Simulation summary

## RuO$_{2}$ (ruthenium oxide), free-standing 2D crystal
GGA-PBEsol results
ΔE$_{f}$: -0.8 eV atom⁻¹

## rhombohedral CaRu$_{2}$ZrO$_{6}$ (calcium ruthenium zirconium oxide) (R32)
GGA-PBE results
near-Fermi-level density of states (DOS, window half-width ≈ 0.2 eV): 0.610 states/eV per atom
spin polarization around the Fermi energy: -32.73 %
maximum spin magnetic moment on a single atom: 0.582 μ_B

## rhombohedral Au-Zn compound AuZn (R-3m)
LAK results
computed band gap E$_{g}$: 0.0 eV
experiment: AuZn (CsCl type, Pm-3m): band gap 0 eV (a metal, no gap)

## Pb2F2ClBr (P4mm), -3% uniaxial strain along [100]
GGA-PBE results
strain energy E$_{s}$: 2.880 meV per atom
uniaxial stress (tension positive): -1.362 GPa

## tetragonal Na-Ga compound NaGa$_{4}$ (I4/mmm)
GGA-PBEsol results
near-Fermi-level density of states (DOS, window half-width ≈ 0.2 eV): 0.208 states/eV per atom

## NbAlCr$_{2}$Se$_{6}$ (R3)
PET-OMat-S (machine-learned potential) results
Hill shear modulus: 37.18 GPa
aggregate Young's modulus Y (VRH): 91.46 GPa
elastic modulus C$_{11}$: 111.9 GPa
elastic modulus C$_{12}$: 31.48 GPa
elastic modulus C$_{13}$: 37.10 GPa
elastic modulus C$_{33}$: 78.19 GPa

## MgCd2ZnO4 (P3m1)
revTPSS results
remark: doubtful: it includes the strain energy of another functional's geometry
ΔE$_{f}$: -1.4 eV atom⁻¹

## monoclinic Li$_{4}$CuMnO$_{4}$ (lithium copper manganese oxide) (P2/m)
GGA-PBE results
volume per atom: 10 Å³/atom

## BiTeI, sheet, +2% biaxial strain in its plane
BLYP results
remark: without LO-TO splitting
highest Γ-point phonon frequency: 132 1/cm

## 2H-SiC (P63mc), started as wurtzite
r²SCAN results
remark: doubtful: it includes the strain energy of another functional's geometry
relative total energy (R3m phase taken as zero): -883.9 meV per atom

## cubic Ag-Cu-Ni-Sn compound AgCuNiSn (F-43m)
PET-OMat-S (machine-learned potential) results
elastic modulus C$_{11}$: 111.6 GPa
elastic modulus C$_{12}$: 112.3 GPa
elastic modulus C$_{44}$: 41.91 GPa

## orthorhombic Ge1 Sc1 Si1 V1 (Pmc2$_{1}$)
GGA-PBEsol results
distance from Sc to its farthest first-shell neighbor: 2.853 Å

## pyrite-type NiAs$_{2}$ (Pa-3)
MACE-MPA-0 (machine-learned potential) results
lowest zone-centre optic mode frequency (negative when imaginary): 94.27 1/cm

## gamma-CuBr, biaxially strained by +2% in the (111) plane
GW (G₀W₀@PBE) results
computed direct band gap: 1.184 eV
experiment: unstrained CuBr (F-43m): optical gap 2.97 eV (the lowest exciton, extrapolated to 0 K)

## monoclinic C1 N5 V6 (P2/m), biaxially strained by -1% in the (001) plane
GFN1-xTB (tight binding) results
strain energy E$_{s}$: 0.730 meV per atom
average in-plane stress (tensile positive): -2.611 GPa

## monoclinic ordered CuCd$_{0.5}$Zn$_{0.5}$O$_{2}$ (Cm)
PET-OMat-S (machine-learned potential) results
volume per atom: 13 Å³/atom

## orthorhombic VNbO$_{4}$ (vanadium niobium oxide) (Cmmm), biaxially strained by +1% in the (001) plane
GGA-PBEsol results
near-Fermi-level density of states (DOS, window half-width ≈ 0.2 eV): 0.535 states/eV per atom
spin polarization around the Fermi energy: 80.96 %
maximum spin magnetic moment on a single atom: 1.459 μ_B
strain energy E$_{s}$: 2.220 meV per atom
average in-plane stress (tensile positive): 3.698 GPa

## MgGeO3 (P4mm)
GW (G₀W₀@PBE) results
computed band gap E$_{g}$: 3.3 eV
experiment: MgGeO3 (Pbca): optical gap 5.68 eV (polycrystal, 295 K, diffuse reflectance)

## monoclinic ordered In$_{0.25}$Ga$_{0.25}$Al$_{0.5}$P (Cm)
r²SCAN results
computed band gap E$_{g}$: 1.7 eV

## GaAl4As5 (R3m)
PET-OMat-S (machine-learned potential) results
lowest zone-centre optic mode frequency (negative when imaginary): 47.13 1/cm

## orthorhombic La-Ni-Sn compound La$_{3}$Ni$_{2}$Sn$_{7}$ (Cmmm)
GGA-PBE results
ΔE$_{f}$: -0.6 eV atom⁻¹

## Ti2CN (P4/mmm), on the lattice of Zr2CN
WC results
computed band gap E$_{g}$: 0.0 eV

## orthorhombic LiCu$_{2}$F$_{5}$ (lithium copper fluoride) (Cmcm)
HSE results
maximum spin magnetic moment on a single atom: 0.834 μ_B

## trigonal GaScInN$_{3}$ (gallium scandium indium nitride) (P3m1)
SevenNet-l3i5 (machine-learned potential) results
remark: without LO-TO splitting
highest Γ-point phonon frequency: 573 1/cm